C10H7Cl2NO (P-1): theory against experiment

Volume
- calculated, r²SCAN+rVV10: 10.69 Å³/atom
- measured: 11.49 Å³/atom (290 K, diffraction)